PdSc₂Sb₂ (space group No. 160) was studied in r²SCAN+rVV10, where its K0 equals 87 GPa.
Pt₂Ni₃Co (space group No. 10) was studied in DFT (r2SCAN), where its K0 equals 216 GPa.
Within r²SCAN+U, MoK₃O₅ (space group No. 186) is found to have a K0 of 27 GPa.
NbAsO₄ (space group No. 14) was studied in r²SCAN+D3, where its K0 equals 69 GPa.
Within DFT (r2SCAN), V₂NbSi (space group No. 131) is found to have a K0 of 198 GPa.
Mg₄CuO₅ (space group No. 12) was studied in r²SCAN+U, where its K0 equals 156 GPa.
In the lab, Bi2Al4O9 (Pbam) shows a bulk modulus of 122 GPa (synchrotron powder XRD in diamond anvil cell). Within DFT (r2SCAN), Bi2Al4O9 (space group Pbam) is found to have a K0 of 122 GPa.
WTa₂N₅ (space group No. 12) was studied in DFT (r2SCAN), where its K0 equals 249 GPa.
Ag₁₅CuPt₈ (space group No. 8) was studied in r²SCAN+rVV10, where its K0 equals 161 GPa.
Sc2Hf10Ga4C7Br (space group R-3m) was studied in DFT (r2SCAN), where its K0 equals 147 GPa.
Within DFT (r2SCAN), RhTiLiGe (space group No. 216) is found to have a K0 of 154 GPa.
Within DFT (r2SCAN), TiSi₃₁ (space group No. 217) is found to have a K0 of 93 GPa.
Cu₂BiSbS₄ (space group No. 26) was studied in r²SCAN+D4, where its K0 equals 58 GPa.
AuTaO3 (space group C2/m) was studied in DFT (r2SCAN), where its K0 equals 78 GPa.
Within r²SCAN+U, CuNdO₃ (space group No. 167) is found to have a K0 of 182 GPa.
TiTe (space group P63/mmc) was studied in DFT (r2SCAN), where its K0 equals 59 GPa.
Within DFT (r2SCAN), GaCo₃Th₂ (space group No. 194) is found to have a K0 of 104 GPa.
Within r²SCAN+U, MoTeO₆ (space group No. 15) is found to have a K0 of 80 GPa.
Within r²SCAN+rVV10, SnSe2 (space group Pnma) is found to have a K0 of 42 GPa.
W4O11 (space group P2/c) was studied in DFT (r2SCAN), where its K0 equals 100 GPa.
Within DFT (r2SCAN), TlNa₁₄ (space group No. 136) is found to have a K0 of 9 GPa.
In the lab, V2O5 (Pmmn) shows a bulk modulus of 50 GPa. V₂O₅ (space group No. 85) was studied in r²SCAN+U+rVV10, where its K0 equals 40 GPa.
Within r²SCAN+rVV10, SnNi₂Hf₂Ge (space group No. 115) is found to have a K0 of 150 GPa.
Pb₃Se₂S (space group No. 59) was studied in r²SCAN+rVV10, where its K0 equals 56 GPa.
Within r²SCAN+rVV10, WO₂F₂ (space group No. 161) is found to have a K0 of 20 GPa.
Within DFT (r2SCAN), Re₂Mo₃W₃Si₁₆ (space group No. 47) is found to have a K0 of 230 GPa.
Al₂PtRu₃Zr₂Ba (space group No. 129) was studied in DFT (r2SCAN), where its K0 equals 60 GPa.
CuScS2 (space group P3m1) was studied in DFT (r2SCAN), where its K0 equals 91 GPa.
Within DFT (r2SCAN), LiZnN (space group Pnma) is found to have a K0 of 121 GPa.
Tl₇La (space group No. 225) was studied in DFT (r2SCAN), where its K0 equals 41 GPa.
Within DFT (r2SCAN), Au₇Hf₂Y (space group No. 59) is found to have a K0 of 126 GPa.
Within DFT (r2SCAN), Ir₄Mn₅NaAs (space group No. 129) is found to have a K0 of 108 GPa.